Computed values

According to LDA, the (11-20) surface of InGa3AsSb3 [R3m] (8.6 Å film) has an E_vac − E_CBM of 4.00 eV. According to PBEsol, TiNiAl5 [Cm] has a mean density of states in a window of roughly ±0.4 eV centred on EF of 0.611 states/eV per atom. According to HSE06, VZnO3(001) [Pnma, No. 62] (5.0 Å thick) has a computed band-gap energy of 2.53 eV. At the PBEsol level, Sn2GaZr5 [I4/mcm, No. 140] shows a lowest Γ-point phonon frequency excluding acoustic modes (imaginary reported as negative) of 75.26 cm⁻¹. According to r2SCAN, Y3AsS2(100) [Immm, No. 71] (5.9 Å thick) has a WF of 2.77 eV. According to HSE06, a neutral In vacancy in Zr6PtIn [Pm-3] (32-atom cell, from the pure elements) (remark: doubtful: it includes the strain energy of another functional's geometry) has an E_form of 4.00 eV. At the r2SCAN level, a (010) film of BaMgF4 (about 7 Å thick, with H for the outermost F) shows an ionisation energy of 5.74 eV. According to r2SCAN+D4, a neutral phosphorus-site vacancy (V_{P}) (site 3 of 4) in Ga6InP7 [P1, No. 1] (28-site supercell) (remark: doubtful: the moment doesn't fit the electron count, so bands are partly filled on this k-mesh) has a net magnetic moment of the simulation cell (spin only) of 0.667 μB and a maximum site-projected spin moment of 0.088 μB. At the HSE06 level, Heusler InCu2Gd shows a mean density of states in a window of roughly ±0.2 eV centred on EF of 0.258 states/eV per atom, a spin polarisation of the electronic states near the Fermi level of -14.32 % and a maximum site-projected spin moment of 7.084 μB. According to MVS, GaPd2Y [Pnma, No. 62] has a mean density of states in a window of roughly ±0.4 eV centred on EF of 0.498 states/eV per atom. At the r2SCAN level, Mn substituting for Ni in V7Ni [I4/mmm] (1 in 4) shows a unit-cell edge length a of 4.165 Å, a unit-cell parameter c of 11.81 Å, an average nearest-neighbor distance at the 8-coordinate dopant site of 2.509 Å and a relative change in volume per atom of -0.106 %. According to PBEsol, Al5PtRh4(110) [P4/mmm, No. 123] (6.2 Å thick) has a mean density of states in a window of roughly ±0.2 eV centred on EF of 0.455 states/eV per atom. According to PBEsol, Rh substituting for Y in A-type Y2O3 [P-3m1] (1 in 12) has a substitution energy of 8.43 eV. At the vdW-DF2 level, neutral magnesium on the lanthanum site (Mg_{La}) in Sn6LaMg [P4/mmm, No. 123] (32-site supercell) shows a mean density of states in a window of roughly ±0.4 eV centred on EF of 0.471 states/eV per atom. According to PBEsol, ordered AgGe0.5Si0.5Te2 [Fmm2, No. 42] (remark: doubtful: the average over energy may be far from the value at the Fermi level itself, and can even change the other way) has a mean density of states in a window of roughly ±0.4 eV centred on EF of 0.145 states/eV per atom. At the PBEsol level, a palladium-on-platinum substitution (Pd_{Pt}) (site 1 of 5) in ZnPt14V [P4/mmm, No. 123] (1 of 28 replaced) shows a substitution energy of -0.27 eV. At the HSEsol level, Sn5AuP4 [I4/mmm, No. 139] shows a mean density of states in a window of roughly ±0.2 eV centred on EF of 0.344 states/eV per atom. According to rVV10, ordered Hf0.5Zr0.5Se1.5Te0.5 [P-3m1, No. 164] has a mean density of states in a window of roughly ±0.4 eV centred on EF of 0.256 states/eV per atom. According to r2SCAN, the (11-20) surface of Ti3Pt2NiSi3 [P3m1] (8.1 Å film) has a computed band-gap energy of 0.17 eV. According to optPBE-vdW, a germanium-on-silicon substitution (Ge_{Si}) (site 2 of 3) in beta′-Mg9Si5 (1 of 10 replaced) has a substitution energy of -0.31 eV. According to PBEsol, RhTa [P4/nmm, No. 129] has a K0 of 236 GPa. At the LDA level, a sheet of MoTe2 [P63mc] (1 layer) shows an E_vac − E_CBM of 3.90 eV. Measurements on MoTe2 (P63/mmc) find an electron affinity of 4.14 eV (film, 5.6 nm, UPS valence edge combined with the Tauc gap). According to HSE06, GaPd2La(10-10) [P6_3/mmc, No. 194] (3.8 Å thick) (remark: doubtful: it includes the strain energy of another functional's geometry) has a specific surface energy of 1.37 J m⁻². According to SevenNet-0 (machine-learned potential), the (100) surface of SrNi2Ga2 [I4/mmm] (12.4 Å film) has a specific surface energy of 0.80 J m⁻². According to EAM (force field), Fe6PdPt3Ni4 [P1] has an average volume per atom of 11.9 Å^3/atom. According to r2SCAN+rVV10, Rh3MnTi4(110) [P4/mmm, No. 123] (6.3 Å thick) has a WF of 4.45 eV. According to r2SCAN+SOC, a bismuth-on-tellurium substitution (Bi_{Te}) (site 2 of 3) in HgIn4Te3 [P2/c, No. 13] (1 of 12 replaced) (remark: doubtful: it includes the strain energy of another functional's geometry) has a substitution energy of 0.87 eV. At the HISS level, CaLiAs(001) [Pnma, No. 62] (7.8 Å thick) shows an E_vac − E_CBM of 1.67 eV. According to r2SCAN, a rhenium-on-manganese substitution (Re_{Mn}) (next to 2 Co, 4 Fe and 6 Mn) in CoFeMn2 [Pmm2, No. 25] (1 of 16 replaced) (remark: doubtful: the reference from which the result counts may be unsound) has a substitution energy of -0.25 eV. According to HSE06, a germanium-on-silicon substitution (Ge_{Si}) in wurtzite-stannite Cu2MgSiSe4 (1 of 4 replaced) has a computed max. energy gap near EF of 1.851 eV and a computed gap between the highest occupied and lowest unoccupied levels of 1.851 eV. At the r2SCAN+SOC level, In2Pd7Ba3(100) [C2/m, No. 12] (9.4 Å thick) (remark: doubtful: it includes the strain energy of another functional's geometry) shows a specific surface energy of 0.86 J m⁻². At the HSE06 level, a neutral hydrogen interstitial defect (H_{i}) in GaRh5S8 [F222, No. 22] (28-atom supercell, elemental reference states) (remark: doubtful: it includes the strain energy of another functional's geometry) shows an E_form of -0.49 eV.